Computed values

Task: estimate the PET-OMat-S (machine-learned potential) result for zincblende MgS.
Answer: average volume per atom 23.1 A^3/atom
Experimentally, MgS (Fm-3m) has a volume of 17.61 Å³/atom (diffraction).

Q: What does r2SCAN give for V$_2$AlZn$_2$ (P1)?
A: The average volume per atom is 13.9 A^3/atom.

Q: What does r2SCAN give for MgZn2SSe2 (I-4m2) (+2% biaxial strain in the (100) plane)?
A: The average volume per atom is 23.3 A^3/atom.

Task: estimate the PET-OMAD-S (machine-learned potential) result for W$_4$Nb$_3$ (R-3m).
Answer: average volume per atom 16.4 A^3/atom

Task: estimate the r2SCAN+D3(BJ)-ATM result for InGa$_3$As$_3$N (Pm) (+1.2% uniaxial strain along [001]).
Answer: average volume per atom 20.6 A^3/atom

Q: What does PBEsol give for AuCu$_4$Ag (F-43m)?
A: The average volume per atom is 13.2 A^3/atom.

Q: What does rVV10 give for MnS$_2$ (P-3m1)?
A: The average volume per atom is 18.1 A^3/atom.
Experiment gives MnS2 (Pa-3) a volume of 18.76 Å³/atom (diffraction).

Q: What does PET-OMat-S (machine-learned potential) give for MoCo (P4/mmm) (+2% biaxial strain in the (001) plane)?
A: The average volume per atom is 13.2 A^3/atom.

Task: estimate the r2SCAN+D3(BJ)-ATM result for Hg$_2$AsI$_2$ (P-1).
Answer: average volume per atom 34.2 A^3/atom

Q: What does rev-vdW-DF2 give for CoNiGe$_2$Si$_2$ (R-3m)?
A: The average volume per atom is 14.1 A^3/atom.

Q: What does SevenNet-0 (machine-learned potential) give for CaAl$_2$SnO$_6$ (R3)?
A: The average volume per atom is 10.7 A^3/atom.

Q: What does SevenNet-0 (machine-learned potential) give for SrPd$_2$SiSb (I4mm)?
A: The average volume per atom is 21.4 A^3/atom.

Task: estimate the PBEsol result for Y6Al2O (Fm-3m).
Answer: average volume per atom 23.4 A^3/atom

Q: What does r2SCAN give for Al$_5$N$_2$PAs$_2$ (R3m) (at 8 GPa)?
A: The average volume per atom is 15.8 A^3/atom.

Q: What does PBEsol give for TaIrCoAl (R3m) (-2% biaxial strain in the (110) plane)?
A: The average volume per atom is 13.7 A^3/atom.

Task: estimate the PBEsol result for LaHf$_2$NbO$_8$ (I-4).
Answer: average volume per atom 12.2 A^3/atom